Simulation summary

Task: estimate the DFT-r2SCAN result for CaYAlO4 (space group Aem2).
Answer: density 4.65 g/cm³, energy above competing phases 14 meV/atom and cohesive energy 6.53 eV/atom

Task: estimate the DFT-r2SCAN result for MnNiSb (space group P6_3/mmc).
Answer: formation energy -0.11 eV/atom

Task: estimate the DFT-r2SCAN result for B2 TlBr.
Answer: electronic permittivity behind the polarons 5.45, static permittivity behind the polarons 56.4 and mean energy of the longitudinal polar phonons 13 meV

Q: What does r2SCAN+rVV10 give for chalcopyrite AgInS2 (space group I-42d)?
A: The volume is 24.2 Å³/atom.
Experiment gives it a volume of 24.16 Å³/atom (diffraction).

Task: estimate the DFT-HSE06 result for LuOF (space group P2_1/m).
Answer: calculated least direct gap 6.34 eV, density 8.60 g/cm³ and energy above competing phases 24 meV/atom

Q: What does r2SCAN+rVV10 give for KBa2ScS4 (space group Cmmm)?
A: The magnetic moment is 0.00 μB/atom.

Q: What does DFT-r2SCAN give for Cs2CuAs (space group Cmcm)?
A: The magnetic moment is 0.00 μB/atom.

Q: What does DFT-r2SCAN give for TaW3IrC4 (space group P63mc)?
A: The formation energy is -0.10 eV/atom.

Q: What does DFT-PBE give for VOF (space group Pmn2_1)?
A: The shear modulus is 64 GPa and the Young's modulus is 168 GPa.

Task: estimate the DFT-PBE result for Ta3Nb3InSn (space group R3).
Answer: volume 18.9 Å³/atom

Q: What does r2SCANh give for Ba2Hf3O8 (space group C2/m)?
A: The calculated band gap is 5.53 eV.

Q: What does r2SCAN+U give for Li5Fe4O9 (space group C2/m)?
A: The volume is 8.8 Å³/atom.

Q: What does DFT-PBE give for CaTiF5 (space group C2/c)?
A: The magnetic moment is 0.14 μB/atom.

Task: estimate the r2SCAN+rVV10 result for BiPuTe (space group I4/mmm).
Answer: magnetic moment 0.00 μB/atom

Task: estimate the DFT-r2SCAN result for Sr2MnPdO5 (space group P4/mmm).
Answer: bulk modulus 157 GPa

Q: What does DFT-r2SCAN give for RbLa2AgSe4 (space group R-3m)?
A: The formation energy is -1.77 eV/atom.

Task: estimate the HSEsol result for SrCa3S4 (space group R-3m).
Answer: calculated least direct gap 4.03 eV, density 2.97 g/cm³ and energy above competing phases 9 meV/atom

Q: What does r2SCAN+rVV10 give for Tl2AgSbSe4 (space group C2/c)?
A: The volume is 25.1 Å³/atom.

Q: What does r2SCAN+U give for RbCoVO4 (space group P6_3)?
A: The calculated band gap is 2.87 eV.

Q: What does DFT-r2SCAN give for ThRhAsN (space group P4/nmm)?
A: The volume is 18.0 Å³/atom.

Q: What does r2SCAN+rVV10 give for LaWO3N (space group Cc)?
A: The density is 7.51 g/cm³, the energy above competing phases is 34 meV/atom and the cohesive energy is 6.91 eV/atom.

Q: What does r2SCAN+rVV10 give for CoI2 (space group R-3m)?
A: The formation energy is -0.24 eV/atom.
In experiments on CoI2 (P-3m1), the formation enthalpy is -88.7 kJ/mol (298 K).

Q: What does DFT-r2SCAN give for Zr2FeNiSi2 (space group P-62m)?
A: The bulk modulus is 157 GPa.

Q: What does DFT-r2SCAN give for Ni2SnS4 (space group Cmmm)?
A: The volume is 17.6 Å³/atom.

Task: estimate the r2SCAN+rVV10 result for PbLuCuS3 (space group R3m).
Answer: volume 21.6 Å³/atom

Q: What does r2SCAN+rVV10 give for Rb3Pd2Sc3Se10 (space group C2/m) (no spin)?
A: The density is 4.56 g/cm³ and the cohesive energy is 4.14 eV/atom.

Task: estimate the DFT-PBE result for clinopyroxene NaTiSi2O6.
Answer: density 3.31 g/cm³, energy above competing phases 17 meV/atom and cohesive energy 6.10 eV/atom

Task: estimate the r2SCAN+rVV10 result for BaS (space group P6_3/mmc).
Answer: volume 32.1 Å³/atom
Experiment gives BaS (Fm-3m) a volume of 32.58 Å³/atom (diffraction).

Q: What does DD-r2SCANH with spin-orbit coupling give for NaBeSb (space group P-6m2)?
A: The excess of the least direct gap over the band gap by DD-r2SCANH is 1.35 eV.

Task: estimate the r2SCAN+U result for La2CrO4 (space group I4/m).
Answer: density 5.55 g/cm³ and energy above competing phases 155 meV/atom

Task: estimate the DD-RSH-CAM with spin-orbit coupling result for HfONH (space group Pnma).
Answer: calculated band gap 5.11 eV

Task: estimate the DFT-r2SCAN result for BaSr3Nb2Mo2O12 (space group R32).
Answer: largest atomic moment 1.26 μB, magnetisation 0.00 T and lead of parallel spins over the best other order -247 meV per magnetic atom